Task: estimate the r2SCAN meta-GGA result for a niobium-on-scandium substitution (Nb_Sc) in orthorhombic ScTa2V (space group Pmm2) (1 out of 8).
Answer: near-Fermi-level density of states (DOS, window half-width ≈ 0.4 eV) 1.143 states/eV per atom, spin polarization near EF 1.45 %, net μ_spin per cell 16.18 Bohr magnetons and largest on-site spin moment 2.120 Bohr magnetons

Task: estimate the DFT (PBEsol) result for a germanium-on-tantalum substitution (GeTa) in cubic Ba2RuTaO6 (space group Fm-3m) (1 out of 4).
Answer: near-Fermi-level density of states (DOS, window half-width ≈ 0.4 eV) 0.349 states/eV per atom, spin polarization near EF -53.38 %, net μ_spin per cell 5.001 Bohr magnetons and largest on-site spin moment 0.895 Bohr magnetons

Task: estimate the DFT (PBEsol) result for a gallium-on-aluminum substitution (GaAl) (site 1 of 2) in tetragonal TiNbRu4Al2 (space group P4/mmm) (1 out of 8).
Answer: near-Fermi-level density of states (DOS, window half-width ≈ 0.4 eV) 0.623 states/eV per atom

Q: What does DFT (PBE) give for a platinum-on-copper substitution (PtCu) in MgCu2 Laves phase (1 out of 16)?
A: The near-Fermi-level density of states (DOS, window half-width ≈ 0.4 eV) is 0.371 states/eV per atom.

Q: What does DFT-LDA give for a neutral bromine self-interstitial (Br_i) in rhombohedral AgScBr4 (space group R-3m) (periodic cell with 24 atoms)?
A: The near-Fermi-level density of states (DOS, window half-width ≈ 0.4 eV) is 0.794 states/eV per atom.

Task: estimate the WC result for orthorhombic ordered Al0.75Ga0.25Te0.75Se0.25 (space group Immm).
Answer: near-Fermi-level density of states (DOS, window half-width ≈ 0.4 eV) 0.366 states/eV per atom

Q: What does r2SCAN meta-GGA give for hexagonal dimanganese phosphide (space group P-62m)?
A: The near-Fermi-level density of states (DOS, window half-width ≈ 0.4 eV) is 0.583 states/eV per atom, the spin polarization near EF is -59.55 % and the largest on-site spin moment is 3.030 Bohr magnetons.
Experimentally, it has an ordered moment of 0.84 μB (for Mn, the largest, on two thirds of the pyramidal Mn, by neutron diffraction, on a polycrystal).

Q: What does DFT (PBE) give for gold (remark: doubtful)?
A: The near-Fermi-level density of states (DOS, window half-width ≈ 0.4 eV) is 0.255 states/eV per atom.